DFT results

Formula  Symmetry  Case  experimental value  Functional  Remark  Result
CdI2-type TiTe2  -  -  volume 26.76 Å³/atom (diffraction)  DFT-LDA  -  volume 24.7 Å³ per atom
tetragonal ordered Ge0.1Si0.9  #119  -  -  DFT (PBEsol)  -  electron effective mass 0.26 electron masses
beta-cristobalite SiO2  #227  -2% biaxial strain in the (110) plane  unstrained SiO2 (Fd-3m): volume 15.04 Å³/atom (diffraction)  DFT (PBE)  -  volume 16.9 Å³ per atom
tetragonal Zr4CAs4  #139  -3.6% biaxial strain in the (001) plane  -  DFT (PBE)  without LO-TO splitting  highest zone-center phonon 459 cm⁻¹
Nb4RuAlC2  P-3m1  -  -  DFT-LDA  -  density of states within about 0.4 eV of the Fermi level 0.485 states/eV per atom
rock-salt TiN  Fm-3m  +1.2% biaxial strain in the (001) plane  -  GFN1-xTB (tight binding)  -  lowest optical phonon at the zone centre (negative if imaginary) 252.8 cm⁻¹
GaN  P63/mmc  -  GaN (P63mc): band gap 3.34 eV  GW (G0W0 from LDA)  -  computed band gap 2.20 eV
rock-salt SiC  Fm-3m  -  -  GFN1-xTB (tight binding)  -  energy relative to the P3m1 structure 823.3 meV/atom
willemite-II Si3N4  -  -1.2% uniaxial strain along [111]  -  DFT (PBE)  doubtful  hole mass (harmonic mean over directions) 1.299 m_e
monoclinic YScIn2N4  #8  +2% biaxial strain in the (100) plane  -  DFT-LDA  -  energy relative to the unstrained cell 11.95 meV/atom; mean in-plane stress, positive in tension 7.462 GPa
Sb2Se2Te  -  2D form, +1.5% biaxial strain in its plane  -  r2SCAN meta-GGA  without LO-TO splitting  highest zone-center phonon 190 cm⁻¹
monoclinic MnCl2  #12  -  -  LDA+U  -  largest spin moment on one atom 4.584 μB
wurtzite MgTe  P63mc  +2.4% biaxial strain in the (0001) plane, other dimensions held  unstrained MgTe (β, wurtzite, P63mc): band gap 3.49 eV (direct)  PBE0@PBE  -  computed smallest direct gap 3.651 eV
trigonal ordered ZnSe0.5Te0.5  #156  -  -  MACE-MPA-0 (machine-learned potential)  without LO-TO splitting  highest zone-center phonon 190 cm⁻¹
Ga4PAs2Sb  Amm2  -  -  SevenNet-l3i5+D3(BJ) (machine-learned potential)  -  shear modulus (Hill average) 28.44 GPa; Young's modulus (Hill average) 74.46 GPa; Poisson's ratio (Hill average) 0.309; Vickers hardness (empirical estimate) 4.295 GPa; longitudinal speed of sound in a polycrystal 4.468 km/s; transverse speed of sound in a polycrystal 2.349 km/s
cubic Mn3Ga  #225  -  Mn3Ga (I4/mmm): ordered moment 3 μB (powder, for Mn, neutron diffraction)  DFT-LDA  -  density of states within about 0.2 eV of the Fermi level 1.183 states/eV per atom; mean Fermi velocity 1.573 10⁵ m/s; largest spin moment on one atom 2.052 μB
trigonal TaGeC2  #156  on the lattice of TaSiC2  -  revPBE  doubtful  density of states within about 0.4 eV of the Fermi level 0.179 states/eV per atom
NbC  P63/mmc  at 10 GPa  NbC (NaCl type, Fm-3m) at ambient pressure: band gap 0 eV (a metal, no gap)  DFT (PBEsol)  -  computed band gap 0.00 eV
Zr3Si3N8  R3  +1.2% biaxial strain in the (0001) plane  -  DFT (PBEsol)  -  volume 11.9 Å³ per atom
monoclinic Y2ScInN4  #12  +2.4% uniaxial strain along [001]  -  DFT (PBEsol)  -  static dielectric constant 55.5
tetragonal Co4Nb4Ge7  #139  -  -  DFT (PBE)  -  formation energy -0.38 eV per atom
rhombohedral ordered Ga0.6Al0.4P  #160  on the lattice of Ga3Al2As5  -  DFT (PBE)  -  mean distance to the nearest neighbour 2.481 Å; mean distance from the P site to its 4 nearest neighbours 2.485 Å
Pd3Ni5  Pm  +2.4% biaxial strain in the (001) plane, other dimensions held  -  AM05  -  magnetic moment 0.56 μB per atom
rhombohedral Sb2Se3  #166  -  -  PBE+D3(BJ)  -  shear modulus (Hill average) 26.23 GPa; Young's modulus (Hill average) 64.67 GPa; elastic constant C11 93.45 GPa; elastic constant C12 24.56 GPa; elastic constant C13 24.63 GPa; elastic constant C33 47.05 GPa
HfZrSb2ICl  -  2D form  -  rev-vdW-DF2  -  computed band gap 0.00 eV
monoclinic SnGeSeTe  #6  at 1 GPa  -  rev-vdW-DF2  -  volume 26.9 Å³ per atom
trigonal CoCu3Al6  #156  -  -  DFT (PBE)  -  largest spin moment on one atom 0.000 μB
monoclinic Cd2FeGaO5  #9  -  -  PBE+U  -  largest spin moment on one atom 4.260 μB
tetragonal Ba2SrHf3O9  #123  -  -  HSE06 hybrid DFT  -  computed band gap 5.08 eV
LiIn  Fd-3m  -  volume 19.53 Å³/atom (diffraction)  DFT-LDA  -  volume 18.5 Å³ per atom
cubic ordered Sn0.125Si0.375Ge0.5  #215  +2% biaxial strain in the (001) plane, other dimensions held  -  DFT (PBEsol)  -  energy relative to the unstrained cell 8.834 meV/atom; mean in-plane stress, positive in tension 3.082 GPa
NbCr2Si6  C222  +1% biaxial strain in the (001) plane  -  DFT (PBE)  -  longest distance from Cr to its first shell of neighbours 2.708 Å; strain normal to the (001) plane -0.459 %